Computed values

Formula; Symmetry; lab value; Functional; Result
monoclinic Rb6AtCl5; C2/m, No. 12; -; r2SCAN+rVV10; volume 37.8 Å³/atom
Ga2S3; R-3m; Ga2S3 (monoclinic, Cc): band gap 3.05 eV (single crystal, 300 K, thermoreflectance); HSE06; computed band gap 1.01 eV
cubic GaLa3; Pm-3m, No. 221; -; r²SCAN; "states at the Fermi level per eV per atom of its element (La 5d) 1.39; states at the Fermi level per eV per atom of its element (La 4f) 0.17; states at the Fermi level per eV per atom of its element (Ga 4s) 0.009; states at the Fermi level per eV per atom of its element (Ga 4p) 0.73"
cubic Mn3CaTl4F12; Im-3m, No. 229; -; r2SCAN+U; "electron density of states mass 1.0 m_e; effective density of conduction states at 300 K 2.5e+19 per cm³; distance to the next conduction band of its spin 0.00 eV; hole mass 7.2 m_e; hole density of states mass 12 m_e; effective density of valence states at 300 K 1.1e+21 per cm³"
hexagonal Ga9Mn2Ca; P6/mmm, No. 191; -; r²SCAN; mean spins with what they induce (Mn) 1.87 μB
tetragonal Cs2SeBr2F4; I4/mmm, No. 139; -; r2SCAN+rVV10; "mean Bader charge (Cs) 0.90 e; mean Bader charge (Se) 1.85 e; mean Bader charge (Br) -0.42 e; mean Bader charge (F) -0.70 e"
orthorhombic In3LaBa2; Cmmm, No. 65; -; r²SCAN; states at the Fermi level 0.44 per eV per atom
SrPd2Sn2; P21/m; -; r²SCAN; "colour CIELAB (L*) 85; colour CIELAB (a*) -3; colour CIELAB (b*) 18; colour CIELAB (C*) 18"
tetragonal Zn2Pt3Fe; P4/mmm, No. 123; -; r²SCAN; site moments (Fe) 3.41 μB
trigonal RhZnNaF6; P-31c, No. 163; -; r²SCAN; distance to the next valence band 0.00 eV
hexagonal Mg6YBa; P-6m2, No. 187; -; r²SCAN; "width of hyperbolic range 0.00 eV; mean interband ε2 from 800 to 2500 nm 46"
orthorhombic SnCuPd14; Amm2, No. 38; -; r²SCAN; "nearest neighbours (Pd–Cu) 2.72 Å; nearest neighbours (Pd–Sn) 2.73 Å; nearest neighbours (Pd–Pd) 2.74 Å"
tetragonal Pt2Rh5Cr; I4/mmm, No. 139; -; r²SCAN; "magnetisation 0.054 T; spin polarisation at Fermi level 31 %"
triclinic H2Br4Se2; P1, No. 1; -; r2SCAN+rVV10; volume 28.2 Å³/atom
rhombohedral ZrBiCa2O6; R3, No. 146; -; r²SCAN; "gap slope with pressure -0.6 meV/GPa; computed gap slope with log volume 0.07 eV; computed least direct gap slope with log volume -0.12 eV; log moment slope with log volume 0.22; hydrostatic bulk modulus 126 GPa"
gamma-CaP2O6; -; -; r²SCAN; "electron density of states mass 0.55 m_e; effective density of conduction states at 300 K 1e+19 per cm³; distance to the next conduction band 0.89 eV; hole mass 18 m_e; hole density of states mass 11 m_e; effective density of valence states at 300 K 9.2e+20 per cm³"